Calculated properties

We ran BLYP on Co2InGe2 (space group P-3m1) and found that its volume is 17 Å³/atom.
When zinc-blende AlAs (space group F-43m) (-1% biaxial strain in the (111) plane) is calculated with MACE-MPA-0+D3(BJ) (machine-learned potential), the volume is 22 Å³/atom. When unstrained AlAs (F-43m) is measured, the volume is 22.67 Å³/atom (diffraction).
When Na3TlI4 (space group Cmmm) is calculated with DFT-PBEsol, the volume is 35 Å³/atom.
We ran PET-OMat-S (machine-learned potential) on YIr4In (space group F-43m) and found that its volume is 18 Å³/atom.